Simulation summary

formula & symmetry & case & functional & remark & result & experiment \\
\hline
zinc-blende AlAs & F-43m, no. 216 & substitutional silicon impurity at the arsenic site (SiAs), 1 in 16 & DFT-PBE & - & a-axis lattice constant 5.735 angstrom; average of the 4 shortest interatomic distances from the doping site 2.440 angstrom; relative change in volume per atom 0.090 % & - \\
Bi1 S1 Sb1 Te2 & R3m, no. 160 & isolated sheet, 3 layers & PBE+D3(BJ) & doubtful: the gap is so narrow that the bands may be inverted & me* 0.13 m_e & - \\
(11-20) C3 Si1 surface & R3m, no. 160 & 8.5 Å film & PBE+rVV10L & - & work function Φ 5.0 eV & - \\
BaCuF4 (barium copper fluoride) & Cmc21, no. 36 & (010) surface, 14.3 Å film & DFT-PBEsol & - & maximum site-projected spin moment 0.734 Bohr magnetons & - \\
wurtzite GaN & - & - & DFT-PBEsol & - & Voigt–Reuss–Hill shear modulus 107.2 GPa; aggregate Young's modulus Y (VRH) 270.3 GPa; elastic stiffness coefficient c11 344.4 GPa; elastic stiffness coefficient c12 128.2 GPa; elastic stiffness coefficient c13 92.78 GPa; elastic stiffness coefficient c33 381.4 GPa & shear modulus = 120 GPa (isotropic average), Young's modulus = 305 GPa (hexagonal, Voigt average of measured single-crystal stiffnesses), C11 = 374 GPa (wurtzite), C12 = 145 GPa (single crystal, 300 K), C13 = 106 GPa (single crystal, 300 K), C33 = 379 GPa (wurtzite) \\
Ge6 S5 Se1 Sn3 Te3 & P31m, no. 157 & - & DFT-PBE & - & atomic volume 25 Å^3/atom & - \\
Ge1 Si2 & C2/m, no. 12 & - & HSEsol & - & theoretical widest band gap in the vicinity of the Fermi level 1.031 eV; theoretical highest occupied to lowest unoccupied eigenvalue gap 1.031 eV & - \\
ThTi2O6 & C2/c & Mn substituting for Ti, 1 in 8 & r2SCAN+rVV10 & doubtful: it includes the strain energy of another functional's geometry & substitution energy E_sub 3.9 eV & - \\
ZrTa intermetallic & Cmmm, no. 65 & (010) surface, 11.9 Å film & DFT-PBE & doubtful: it includes the strain energy of another functional's geometry & surface energy 1.6 J m⁻² & - \\
Ge3C & P-4m2 & - & GFN1-xTB (tight binding) & - & DOS near EF (about ±0.4 eV) 0.049 states/eV per atom & - \\
Hf4 S7 Se1 & - & isolated sheet & DFT (LDA) & - & CBM depth below vacuum 5.4 eV & - \\
FeIr2Ni4Ge (iron iridium nickel germanide) & Pmmm, no. 47 & substitutional copper impurity at the nickel site (CuNi), under -0.5% of biaxial strain in the (100) plane (on the ordered crystal's own axes), 25% Cu & DFT-PBEsol & - & DOS near EF (about ±0.4 eV) 0.857 states/eV per atom; spin polarization ratio near the Fermi energy -20.10 %; net spin magnetization integrated over the cell 4.842 Bohr magnetons; maximum site-projected spin moment 2.870 Bohr magnetons & - \\
TaW7N8 (tantalum tungsten nitride) & Pm, no. 6 & neutral tungsten-site vacancy (VW) (site 2 of 7), 32-atom cell & DFT (r2SCAN) & - & DOS near EF (about ±0.4 eV) 0.382 states/eV per atom & - \\
Rh3Pt intermetallic & Pm-3m, no. 221 & - & PET-OMat-S (machine-learned potential) & - & mixing energy relative to Pt and Rh in the Fm-3m structure -21.02 meV per atom & - \\
YHfZr2 intermetallic & P3m1, no. 156 & neutral antisite zirconium on the yttrium sublattice (ZrY) (site 1 of 3), 48-atom cell & DFT-PBE & - & DOS near EF (about ±0.4 eV) 1.127 states/eV per atom & - \\
Ge1 Si5 & Imm2, no. 44 & - & PET-OMAD-S (machine-learned potential) & - & atomic volume 20 Å^3/atom & - \\
CrPCl & P3m1 & sheet, 4 layers & DFT (LDA) & - & net spin moment 0.7 μB per atom & - \\
beta-LiAsSe2 & - & - & r2SCAN+D3(BJ) & - & theoretical electronic band gap 0.5 eV & optical gap = 1.06 eV (at an unstated temperature) \\
(11-20) Ag1 As1 Bi1 I1 surface & R3m, no. 160 & 12.5 Å film & HSE06+D3(BJ) & doubtful: the cells may differ in a second way, such as a distortion that only some of them made, so their differences needn't come from the stated change & theoretical electronic band gap 1.4 eV & - \\
B4N3P & R-3m & sheet, 5 layers & HSE06@PBE & doubtful & CBM depth below vacuum 2.8 eV & - \\
(110) c-BN surface & - & 6.4 Å film & RPBE & - & CBM depth below vacuum 4.1 eV & BN (cubic, F-43m): electron affinity = -0.3 eV \\
CoPt2Ni2 intermetallic & Imm2, no. 44 & (010) surface, 7.2 Å film & DFT-PBEsol & - & DOS near EF (about ±0.2 eV) 1.341 states/eV per atom; spin polarization ratio near the Fermi energy -66.59 %; maximum site-projected spin moment 2.021 Bohr magnetons & - \\
MgCd3O4 & Amm2 & La substituting for Mg, 1 in 4 & DFT (LDA) & - & theoretical widest band gap in the vicinity of the Fermi level 0.405 eV; theoretical highest occupied to lowest unoccupied eigenvalue gap 0.000 eV & - \\
Br1 P1 Zn2 & R3m, no. 160 & isolated sheet, 2 layers & PBE+D3(BJ) & - & mean nearest-neighbour distance 2.364 angstrom; vertical height h between the lowest and highest atoms 10.45 angstrom; average interlayer spacing 6.816 angstrom & - \\
N-phase NaNbO3 & - & - & MACE-MPA-0 (machine-learned potential) & - & atomic volume 13 Å^3/atom & volume = 11.93 Å³/atom (84 K, diffraction) \\
Bi1 Sb3 Se6 & - & isolated sheet & HSE06@PBE & - & theoretical electronic band gap 1.0 eV & - \\
PdCu3 intermetallic & P4/mmm, no. 123 & under -2% of biaxial strain in the (001) plane & DFT-PBEsol & - & a-axis lattice constant 3.583 angstrom; cell parameter along the c axis 3.756 angstrom & unstrained PdCu3 (P4/mmm): a = 3.697, c = 3.659 Å (diffraction) \\
CoTi intermetallic & - & slab cut parallel to the (110) plane, about 8 Å thick & DFT (r2SCAN) & - & work function Φ 4.2 eV & - \\
Ag2S (silver sulfide) & Cmcm, no. 63 & (100) surface, 7.0 Å film & PET-OMat-S+D3(BJ) (machine-learned potential) & - & surface energy 0.7 J m⁻² & - \\
(100) Ag1 Br2 Cl3 Li1 Na3 surface & Imm2, no. 44 & 6.0 Å film & hybrid DFT (HSE06) & - & theoretical electronic band gap 3.0 eV & - \\
(010) Al2 As1 Ga2 P2 Sb1 surface & Cm, no. 8 & 10.0 Å film & DFT-PBEsol & - & ionization energy 5.1 eV & - \\
Sn4S5Se3 & Pm & sheet, 1 layer & HSE06@PBE & doubtful & ionization energy 6.6 eV & - \\